With PBEsol, we obtain for As incorporated on the N sublattice (AsN) in Mn₃AuN in Pm-3m, cubic (1 in 8) (remark: not the ground state) an energy of substitution of 4.72 eV.
Calculations on the HgZn₂S₂Se(11-20) surface in P3m1, trigonal (7.9 Å film) with HSE06 yield a surface energy of 0.28 J m⁻².
Calculations on a neutral missing Ti atom (VTi) in TiCu₃S₄ in P-43m, cubic (32-atom cell) with PBEsol yield a mean outward displacement of first-shell atoms from the defect site of -0.151 Å and a maximum change in position of a host atom of 0.151 Å.
With MS0, we obtain for the TaNbMoMn(110) surface in P4mm, tetragonal (11.0 Å film) (remark: doubtful: it includes the strain energy of another functional's geometry) a surface energy of 2.87 J m⁻².
Calculations on VMo₂O₈ in P-3m1, trigonal with vdW-DF2 yield a mean atomic volume of 15.9 Å^3/atom.
With HSE06, we obtain for a neutral Li interstitial in SrCoSeO6 in P312 (27-atom cell) a total magnetic moment per cell of 2 Bohr magnetons and a maximum spin magnetic moment on a single atom of 0.482 Bohr magnetons.
With HISS, we obtain for a (001) slab of InBr₂ (indium(II) bromide) in Pnna, orthorhombic (5.2 Å film) an electron affinity of 3.10 eV.
With PBEsol, we obtain for the (100) surface of AgCuIn2Se4 in I-42m (11.8 Å film) an E_vac − E_VBM of 5.52 eV.
Calculations on a neutral missing S atom (VS) in PdSnS in P2₁3, cubic (24-atom cell) with SCAN0 yield a computed largest gap near EF of 0.923 eV and a computed HOMO-LUMO gap of 0.923 eV.
Calculations on Pb incorporated on the Cd sublattice (PbCd) in CdSe (cadmium(II) selenide) in Fm-3m, cubic (1 in 16) with HSE06 (remark: doubtful: it includes the strain energy of another functional's geometry) yield an energy of substitution of 0.00 eV.
With r2SCAN, we obtain for V₂MoRu in P4/mmm, tetragonal a lattice parameter a of 4.275 Å and a c lattice constant of 3.013 Å.
Calculations on LaCoPbGeSi in Imm2, orthorhombic with HSE06 yield a N(E) within ~0.4 eV of EF of 0.296 states/eV per atom and an energy relative to the composition-weighted average of LaCoGe₂Si and LaCoPb₂Si in their I4mm forms of 47.88 meV/atom.
Calculations on a neutral Zr interstitial in Ba3ZrTa2O9 in P4/mmm (30-atom cell, from the pure elements) with r²SCAN-L (remark: doubtful: it includes the strain energy of another functional's geometry) yield a ΔEf of 7.35 eV.
With r2SCAN, we obtain for a neutral Nb-on-vanadium antisite (Nb_V) (site 1 of 4) in ZrNb₃V₈ in P3m1, trigonal (36-atom cell) a mean outward displacement of first-shell atoms from the defect site of 0.062 Å and a maximum change in position of a host atom of 0.073 Å.
Calculations on a (100) slab of KCuO₂ (potassium cuprate(III)) in Cmcm, orthorhombic (8.9 Å film) with PBEsol yield a surface energy of 0.25 J m⁻².
With r2SCAN, we obtain for ScNi₄Ga in F-43m, cubic a N(E) within ~0.4 eV of EF of 0.730 states/eV per atom.
With HSE06, we obtain for the VMo₄(001) surface in C2/m, monoclinic (5.3 Å film) a WF of 3.74 eV.
With r2SCAN, we obtain for the SrAuBi₂(100) surface in P4/nmm, tetragonal (7.1 Å film) a N(E) within ~0.2 eV of EF of 0.706 states/eV per atom.
With MGGAC, we obtain for the HfTiPdCu(110) surface in P4mm, tetragonal (6.8 Å film) a WF of 4.42 eV.
With LDA, we obtain for Mn substituting for Li (12-fold site) in Li8PtO6 in R-3 (12.5% Mn) a total magnetic moment per cell of 4 Bohr magnetons and a maximum spin magnetic moment on a single atom of 3.376 Bohr magnetons.
With GAM, we obtain for Au incorporated on the Cu sublattice (AuCu) (next to 6 Al and 6 Cu) in AgCu₄Al₃ in P3m1, trigonal (25% Au) a N(E) within ~0.4 eV of EF of 0.283 states/eV per atom.
Calculations on chalcopyrite silver indium ditelluride with SOGGA yield an elastic stiffness coefficient c44 of 20.25 GPa, a ν_VRH of 0.359, a speed of sound (longitudinal, polycrystalline) of 3.277 km/s, a S-wave velocity of the polycrystalline material of 1.539 km/s and a Debye characteristic temperature from elastic data of 161.5 K. In experiments on it, the longitudinal speed of sound is 3.159 km/s (diamond-like, ceramic, ultrasonic resonance interference), the transverse speed of sound is 1.504 km/s (polycrystal, 295 K, ultrasonic pulse-echo) and the Debye temperature is 156 K (calorimetric, low-temperature heat capacity).
With mBEEF, we obtain for a neutral S vacancy (site 2 of 2) in SrCu2GeS4 in P3221 (24-atom cell, from the pure elements) (remark: doubtful: it includes the strain energy of another functional's geometry) a ΔEf of 2.00 eV.
With r²SCAN+D3(BJ)-ATM, we obtain for the Ta₁₀W(001) surface in C2/m, monoclinic (6.2 Å film) a N(E) within ~0.2 eV of EF of 1.080 states/eV per atom.